Computed values

Calculations on MnCoNi2 [Pmmm] (-1.6% biaxial strain in the (001) plane) with DFT-PBE (remark: not the ground state) yield a net magnetization of 1.50 μ_B/atom.

With AM05, we obtain for Fe3Co4Pt [Cmmm] (+2.4% uniaxial strain along [001]) a net magnetization of 1.90 μ_B/atom.

With WC, we obtain for RhCoAl2 [P4/mmm] a net magnetization of 0.05 μ_B/atom.

With vdW-DF, we obtain for Fe2CoPd [P-6m2] a net magnetization of 1.83 μ_B/atom.

Calculations on InSbNi2O6 [R3] (-2% biaxial strain in the (0001) plane) with PW91+U yield a net magnetization of 0.00 μ_B/atom.

With DFT-PBE, we obtain for Li2MnV3O8 [P6_3mc] (+1.5% shear strain between [1-100] and [0001]) a net magnetization of 0.57 μ_B/atom.

With DFT-PBE, we obtain for NiFe [Cm] (-1% biaxial strain in the (001) plane) a net magnetization of 1.63 μ_B/atom. Experimentally, unstrained NiFe (alloy, Fm-3m) has a saturation moment per atom of 1.64 μB (magnetic induction).

Calculations on Ba2SnRuO6 [Fm-3m] with DFT-PBEsol yield a net magnetization of 0.21 μ_B/atom.

Calculations on Ba2LaFe3O9 [P-3m1] (+2% uniaxial strain along [11-20], other dimensions held) with DFT (LDA) yield a net magnetization of 0.64 μ_B/atom.

Calculations on CdCuO2 [P3m1] (+1.6% uniaxial strain along [0001]) with DFT (LDA) yield a net magnetization of 0.00 μ_B/atom.

With DFT-r2SCAN, we obtain for WVO4 [Cmmm] a net magnetization of 0.37 μ_B/atom.

Calculations on Bi2MnFeO6 [P4/mmm] (at 4 GPa) with DFT-PBE yield a net magnetization of 0.64 μ_B/atom.